Simulation summary

| compound | space group | case | theory | remark | result | measured |
|---|---|---|---|---|---|---|
| Ba3SrAsSe2I | Pm | - | HSE06 | - | mean bond length at the Ba site for 6-fold coordination 3.369 Å; mean bond length at the Sr site for 6-fold coordination 3.289 Å | - |
| Rb3CdH5 | I4/mcm | - | MACE-MPA-0 (machine-learned potential) | - | elastic stiffness coefficient c44 12.95 GPa; ν_VRH 0.265; polycrystalline longitudinal sound velocity 3.354 km s⁻¹; polycrystalline shear wave velocity 1.895 km s⁻¹; elastic Debye temperature θ_D 224.6 K | - |
| Cs2Na2Mg4SbAs3 | I4mm | - | PBEsol | doubtful | static dielectric constant κ 13.7 | - |
| Sr4BaO5 | I4/mmm | - | MACE-MPA-0 (machine-learned potential) | - | mean atomic volume 18.5 Å³/atom | - |
| lead diselenide | I4/mcm | (001) biaxial strain, ε = -0.75% | PET-MAD-S 1.6 (machine-learned potential) | - | strain energy 0.878 meV/atom; ⟨σ_∥⟩ (tension positive) -0.673 GPa | - |
| FeMn4 | I4/m | P = 8 GPa | PBEsol+DMFT | - | largest lasting magnetic moment of any d shell in the paramagnetic regime 0.571 μ_B; maximum equal-time d-shell moment 2.092 μ_B; m*/m_band 1.734 | - |
| Zr3V3Au2 | R32 | - | PBEsol | - | polycrystalline longitudinal sound velocity 4.936 km s⁻¹; polycrystalline shear wave velocity 2.570 km s⁻¹; elastic Debye temperature θ_D 332.3 K | - |
| NaLi5Cl3Br3 | P1 | - | PBEsol | - | Hill-averaged shear modulus G_H 5.57 GPa; aggregate Young's modulus Y (VRH) 15.37 GPa; highest zone-center phonon frequency of the computed cell 367.9 1/cm; mixing energy relative to Li2ClBr and Na2ClBr in the P-4m2 structure 4.559 meV/atom; ν_VRH 0.381; polycrystalline longitudinal sound velocity 3.497 km s⁻¹ | - |
| La2Sn2Te | R-3m | - | PET-OMat-S (machine-learned potential) | - | enthalpy of formation -0.96 eV per atom | - |
| NbVPt8 | Cmmm | - | SCAN+rVV10 | - | mean atomic volume 14.7 Å³/atom | - |
| TiRhPt | P63/mmc | - | HSE12s | - | bulk elastic modulus 247 GPa | - |
| stannite copper cadmium germanium selenide | I-42m | - | OFR2 | - | mean atomic volume 22.7 Å³/atom | - |
| MgCd3Sn2O8 | R-3m | - | PBEsol+D3(BJ) | doubtful: it includes the strain energy of another functional's geometry | enthalpy of formation -1.57 eV per atom | - |
| LaCePt2In6 | Amm2 | - | LDA | - | average DOS within approximately ±0.4 eV of the Fermi level 1.351 states/eV per atom; spin polarisation of the electronic states near the Fermi level 45.58 %; maximum site-projected spin moment 0.741 μ_B | - |
| lead(II) oxide | Fm-3m | - | r²SCAN | - | mean atomic volume 17.7 Å³/atom | PbO (P4/nmm): volume 19.83 Å³/atom (295 K, diffraction) |
| Rb3KI4 | Cmmm | (001) biaxial strain, ε = -3% | PBEsol | without LO-TO splitting | highest optical phonon frequency at Γ 118 1/cm | - |